Computed values

[PET-MAD-S 1.6 (machine-learned potential)] YBi2O4Br [#123]: volume = 17.4 Å³/atom; vs measured: volume 17.10 Å³/atom (diffraction)
[rVV10] Ge3STe5 [P3m1]: volume = 28.0 Å³/atom
[r2SCAN] Mg2Bi2O7 [#12]: volume = 14.8 Å³/atom
[MS0] Ga5AlP5As [#156]: volume = 20.8 Å³/atom
[MACE-MPA-0 (machine-learned potential)] In3AlAsP3 [Pmm2]: volume = 25.7 Å³/atom
[PBEsol] CaMg2Bi2 [#164], (0001)-plane biaxial strain: +0.75%: volume = 29.8 Å³/atom; vs measured: unstrained CaMg2Bi2 (P-3m1): volume 29.57 Å³/atom (173 K, diffraction)
[PBEsol] MgHg2Se2Te [#8]: volume = 29.8 Å³/atom
[vdW-DF-cx] Au3Ag [#25]: volume = 17.1 Å³/atom
[r2SCAN] Na2PdO2 [#36]: volume = 12.9 Å³/atom
[PET-OMAD-S (machine-learned potential)] YZnGa [#186]: volume = 19.3 Å³/atom
[HSE06] Co10SiGe [#12]: volume = 11.8 Å³/atom
[PET-MAD-S 1.6 (machine-learned potential)] La2Ru2GeSi [P4mm]: volume = 21.8 Å³/atom
[rSCAN] InVO4 [F-43m]: volume = 26.4 Å³/atom; vs measured: InVO4 (Cmcm): volume 13.53 Å³/atom (diffraction)
[MACE-MPA-0 (machine-learned potential)] CaIn3Al [#107], at a pressure of 2 GPa: volume = 25.8 Å³/atom
[PET-OMat-S (machine-learned potential)] Cu2InGaSe2S2 [#42]: volume = 22.1 Å³/atom
[r2SCAN] Rb2SnTeO6 [#146]: volume = 16.7 Å³/atom